Computed values

gallium phosphide by GGA-PBE → computed band gap 1.58 eV [experimental value: band gap = 2.26 eV (cubic, 300 K)]
B20 RuGe(001) surface, 7.3 Å slab by HSE06 → computed band gap 0.00 eV [experimental value: bulk RuGe (B20 cubic, P213): band gap = 0.15 eV (ceramic, electrical resistivity)]
In$_{3}$GaN$_{4}$ (Cm) by GGA-PBEsol → computed band gap 0.00 eV
SrSnP(100) surface (P4/nmm), 8.6 Å slab by revPBE → computed band gap 0.00 eV [experimental value: bulk SrSnP (P4/nmm): band gap = 0 eV (a metal, no gap)]
Al$_{3}$P$_{2}$As(100) surface (I-4m2), 5.9 Å slab by GGA-PBEsol → computed band gap 0.34 eV
VSnS$_{3}$Se (P2$_{1}$/m), isolated sheet, N = 2 layers by r²SCAN → computed band gap 0.00 eV
GeBi$_{2}$Te$_{4}$ (R3m) by HSE06 → computed band gap 0.48 eV [experimental value: GeBi2Te4 (alloy, R-3m): band gap = 0.18 eV (10 K, photon-energy-dependent ARPES)]
ZrTiGeSi$_{3}$(100) surface (C2), 8.7 Å slab by r²SCAN → computed band gap 0.00 eV
CoMoS$_{2}$Se$_{2}$ (Cm) by rev-vdW-DF2 → computed band gap 0.00 eV
Rh (Fm-3m), (111) surface, 6.6 Å film by LDA → computed band gap 0.00 eV [experimental value: bulk Rh (Fm-3m): band gap = 0 eV (a metal, no gap)]
orthorhombic GeS (Pnma) by HSE06@PBE → computed band gap 1.67 eV [experimental value: band gap = 1.65 eV (orthorhombic, direct)]
rock-salt cadmium sulfide by HSE06 → computed band gap 1.25 eV [experimental value: CdS (P63mc): band gap = 2.5 eV (298 K)]
Sn$_{3}$Se$_{3}$S$_{2}$O, isolated sheet by HSE03 → computed band gap 1.79 eV
GeSiO4 (C2221), (110) surface, 5.1 Å film by HSE06@PBE → computed band gap 5.98 eV
ZrNb$_{3}$ (Cmmm) by rev-vdW-DF2 → computed band gap 0.00 eV [experimental value: Zr0.25Nb0.75 (alloy): band gap = 0 eV (metallic, no gap)]
CoC$_{2}$N$_{2}$S$_{2}$ (C2/m), isolated sheet, N = 3 layers by r2SCANh → computed band gap 1.93 eV [experimental value: bulk CoC2N2S2 (C2/m): band gap = 3.2 eV (powder, diffuse reflectance)]
silver, (111) surface slab, thickness ~9 Å, Fe replacing the outermost Ag atoms by GGA-PBEsol → computed band gap 0.00 eV
BaSrSbVO6 (Pm) by HSEsol → computed band gap 0.00 eV
low cristobalite (silica), (100)-oriented surface, 5.1 Å slab by GGA-PBE → computed band gap 5.61 eV [experimental value: bulk SiO2 (quartz, P3121): band gap = 9.0 eV (approximate)]
iron monoaluminide, (110) surface slab, thickness ~8 Å, Sn replacing the outermost Al atoms by GGA-PBE → computed band gap 0.00 eV
3C-silicon carbide(110) surface (F-43m), 4.6 Å slab, dangling bonds saturated with H by PBE+D3(BJ) → computed band gap 2.70 eV [experimental value: bulk SiC (β, sphalerite, F-43m): band gap = 2.3 eV (298 K)]
ZrTiSi$_{2}$(010) surface (P2$_{1}$/m), 5.6 Å slab by GGA-PBE → computed band gap 0.00 eV
YScN$_{2}$(100) surface (P4/nmm), 10.1 Å slab by HSE06 → computed band gap 1.51 eV
LiNbO3-type lithium tantalate(11-20) surface, 10.3 Å slab by GGA-PBEsol → computed band gap 3.55 eV [experimental value: bulk LiTaO3 (R3c): band gap = 4.7 eV]